1. H2Mg2SiO5 (Imm2), -1% isotropic strain within the (001) plane: GGA-PBEsol calculated electronic band gap 4.33 eV
2. Sn2SiGeO8 (Pmmm): HSE06@PBE calculated electronic band gap 2.90 eV
3. Hf3AlC (Pm-3m): rSCAN calculated electronic band gap 0.00 eV
4. cesium sodium indium chloride (P4/mmm), at 8 GPa: SCAN calculated electronic band gap 3.21 eV; vs observed: Cs2NaInCl6 (Fm-3m) at ambient pressure: optical gap 4.9 eV (powder, UV-vis absorption)
5. Al3P2As (P3m1): GGA-PBE calculated electronic band gap 1.35 eV
6. FeCo2Pd (P4mm), +2.4% isotropic strain within the (110) plane: PW91 calculated electronic band gap 0.00 eV
7. GeSi11 (Pmm2): GFN1-xTB (tight binding) calculated electronic band gap 0.41 eV
8. Sc2PbSe4 (Pnma), with the lattice vectors of Sc2PbS4: r2SCANh calculated electronic band gap 1.98 eV
9. Mg2CdZnO4 (P4/mmm), +1% uniaxial strain parallel to [110]: GGA-PBE (remark: doubtful: the gap is so narrow that the bands may be crossed or inverted) calculated electronic band gap 0.13 eV
10. wurtzite cadmium sulfide (P6_3mc): HSE06@PBE calculated electronic band gap 2.12 eV; vs observed: band gap 2.42 eV
11. Ti3VO8 (Cmmm), -1.2% isotropic strain within the (100) plane: GGA-PBEsol calculated electronic band gap 0.00 eV
12. AuAlTe2 (P3m1), -1.2% isotropic strain within the (0001) plane: GGA-PBEsol calculated electronic band gap 0.00 eV